DFT results

Crystal; Space group; System; Functional; Remark; Result; experiment
Ru5Ni3Ag2; Cmmm; on the lattice of Ru5Pt3Ag2; r²SCAN; doubtful: a missing or small moment may come from starting with too little spin, or none; electronic density of states near the Fermi level (within about 0.2 eV) 1.450 states/eV per atom; -
SrMgOS; R3m; -; GGA-PBEsol; -; ΔH_f -2.08 eV per atom; -
demicheleite-(Cl) (bismuth sulfide chloride); -; +4.5% strain applied along the [001] axis; PBE+D3(BJ); -; V/N 25.6 Å³ per atom; unstrained BiSCl (Pnma): volume = 25.33 Å³/atom (diffraction)
orthorhombic ordered Ta0.25Nb0.75W; Cmmm; sheared by +2.25% between the [001] and [010] axes; rSCAN; -; electronic density of states near the Fermi level (within about 0.2 eV) 0.676 states/eV per atom; -
hexagonal AgAl; P-6m2; -; GGA-PBEsol; -; min. optical phonon freq. at Γ (imag. as negative) 133.0 cm-1; -
orthorhombic ordered Hf0.25Zr0.75S2; Cmmm; -; SevenNet-l3i5 (machine-learned potential); doubtful: it relaxed to a cell whose proportions differ from the given one's by over 8%; min. optical phonon freq. at Γ (imag. as negative) -111.8 cm-1; -
BaPbZrHfO6; Pmm2; on the lattice of BaPbZrTiO6; GGA-PBEsol; -; conduction-band effective mass 0.56 m_e; -
cubic gallium(III) phosphide; F-43m; constrained to the GaAs lattice; GGA-PBEsol; -; "average nearest-neighbour interatomic distance 2.451 Å; average distance from the P site to its 4 nearest neighbors 2.451 Å"; -
trigonal CaMg2As2; P-3m1; -; GGA-PBEsol; -; K_0 53 GPa; -
rhombohedral copper gallium ditelluride; R-3m; constrained to the CuAlTe2 lattice; GGA-PBEsol; -; computed energy gap 0.00 eV; unstrained CuGaTe2 (phase not stated): band gap = 1.23 eV (298 K, direct)
trigonal indium sesquioxide; P-3m1; -; GGA-PBE; without LO-TO splitting; ω_max(Γ) 488 cm-1; In2O3 (cubic bixbyite, Ia-3): highest zone-centre phonon = 636.2 cm⁻¹ (single crystal, 10 K, Raman spectroscopy)
Hf3TiO8; Cmmm; -; WC; -; computed energy gap 1.68 eV; -
monoclinic Sc2Mn9Co3P7; Pm; -; GGA-PBE; -; V/N 12.1 Å³ per atom; -
trigonal ordered Cd0.25Zn0.75S; P3m1; (0001) biaxial strain, ε_∥ = +2%, ε_⊥ = 0; GGA-PBEsol; -; conduction-band effective mass 0.15 m_e; -
tetragonal TiNb2N3; I4/mmm; +2% axial strain along [110] at fixed cross-section; PET-OMat-S (machine-learned potential); -; "strain energy 7.452 meV per atom; uniaxial normal stress (compression negative) 10.64 GPa"; -
cubic ordered BaTe0.25Se0.75; Pm-3m; -; HSE06@PBE; -; computed direct band gap 2.592 eV; -